* InGa2Sb3 (Cm), Cm order with 44% unlike pairs: SevenNet-0 (machine-learned potential) elastic Debye temperature 167.3 K
* PdAuSn4Sb4 (C222), +2.4% uniaxial strain along [010], other dimensions held: PBEsol (remark: doubtful) density of states within about 0.2 eV of the Fermi level 0.507 states/eV per atom, energy relative to the unstrained cell 4.295 meV/atom
* ZnHgSe2 (R3m, no. 160), +1% biaxial strain in the (0001) plane: PET-OMat-S (machine-learned potential) lowest optical phonon at the zone centre (negative if imaginary) 34.26 cm⁻¹
* ilmenite sodium antimonate, -1.2% biaxial strain in the (0001) plane: SCAN calculated smallest direct gap 3.422 eV; vs experimental value: unstrained NaSbO3 (ilmenite, R-3): band gap = 3.6 eV
* tetragonal barium titanate (P4mm, no. 99), at 4 GPa: rigid-ion Morse (force field) (remark: doubtful) volume 12.5 Å³/atom; vs experimental value: BaTiO3 (P4mm) at ambient pressure: volume = 12.86 Å³/atom (diffraction)
* lithium chloride (P6_3/mmc, no. 194): r²SCAN energy relative to the rocksalt structure 121.5 meV/atom
* cubic molybdenum trioxide, on the lattice of OsO3: PBE mean distance to the nearest neighbour 1.887 Å, mean distance from the Mo site to its 6 nearest neighbours 1.887 Å
* B1 scandium nitride, +1% uniaxial strain along [001]: WC volume 11.2 Å³/atom; vs experimental value: unstrained ScN (Fm-3m): volume = 11.39 Å³/atom (diffraction)
* Al4P3As (R3m, no. 160), -0.5% uniaxial strain along [11-20]: PBEsol volume 21.0 Å³/atom
* potassium hexabromoselenate (Fm-3m, no. 225), at 2 GPa: HSE06@PBE calculated smallest direct gap 2.872 eV
* 4H-silicon carbide (P6_3mc, no. 186), +1.2% biaxial strain in the (0001) plane: LDA mean electronic relative permittivity 7.197; vs experimental value: unstrained SiC (4-layer polytype, P63mc): electronic permittivity = 6.78 (along c, fit to measured refractive indices)
* WS2, sheet: LAK calculated band gap 1.85 eV
* lithium metaarsenate (R-3c, no. 167): MACE-MPA-0 (machine-learned potential) lowest optical phonon at the zone centre (negative if imaginary) 46.38 cm⁻¹
* Sc2PCl3 (P4/mmm, no. 123): PW91 formation energy -1.69 eV/atom
* Ta2HfC2Si (P-3m1, no. 164), at 5 GPa: PBEsol density of states within about 0.2 eV of the Fermi level 0.564 states/eV per atom
* Cu4AgPt (Pm, no. 6), +1% biaxial strain in the (001) plane: EAM (force field) energy relative to the unstrained cell 1.575 meV/atom, mean in-plane stress, positive in tension 1.897 GPa
* WGeSi (Cmcm, no. 63): PBE volume 14.6 Å³/atom
* TiCaLiH6 (F-43m, no. 216), on the lattice of LiSrTiH6: WC largest spin moment on one atom 0.506 μB
* MoNbS4 (R3m, no. 160): LAK (remark: doubtful: it includes the strain energy of another functional's geometry) formation energy -1.03 eV/atom
* V2GaAlSe8 (C2, no. 5), +0.75% biaxial strain in the (001) plane: PBE0+D3(BJ)-ATM (remark: doubtful: it includes the strain energy of another functional's geometry) energy relative to the unstrained cell 0.334 meV/atom
* Pd2Mg2LiNaH6 (P-3m1, no. 164): PET-OMat-S (machine-learned potential) lowest optical phonon at the zone centre (negative if imaginary) -554.2 cm⁻¹
* stishovite (SiO2) (P42/mnm), -1.2% uniaxial strain along [110]: PBEsol mean transverse strain 0.128 %
* Ni8GeSi7 (Pm, no. 6): LDA density of states within about 0.4 eV of the Fermi level 0.281 states/eV per atom
* Sn2In2Pd3Co3 (Pmm2, no. 25): PBEsol calculated band gap 0.00 eV
* Ta3Al (Pm-3n): PBEsol density of states within about 0.2 eV of the Fermi level 1.320 states/eV per atom
* TiZrS2Se2, 2D sheet, +2% uniaxial strain in its plane, at right angles to a shortest lattice vector: PBEsol energy relative to the unstrained cell 3.156 meV/atom, uniaxial stress, positive in tension 1.409 N/m
* MnMgSe2 (Cm, no. 8), +1% biaxial strain in the (001) plane: PBE longest distance from Se to its first shell of neighbours 2.615 Å, strain normal to the (001) plane -1.206 %
* Ga6SbBi5 (Pmm2, no. 25): PBEsol density of states within about 0.4 eV of the Fermi level 0.097 states/eV per atom
* VNb7 (P2/m, no. 10), +1.6% uniaxial strain along [010]: PBEsol volume 17.0 Å³/atom
* Al2Ru (I4/mmm, no. 139): r²SCAN lowest optical phonon at the zone centre (negative if imaginary) 259.3 cm⁻¹
* FeCoAs2 (Pmn21), +2.4% biaxial strain in the (001) plane: r²SCAN (remark: doubtful) density of states within about 0.2 eV of the Fermi level 0.326 states/eV per atom
* MnAgK2F6 (Fm-3m, no. 225): CHGNet 0.3.0 (machine-learned potential) volume 16.5 Å³/atom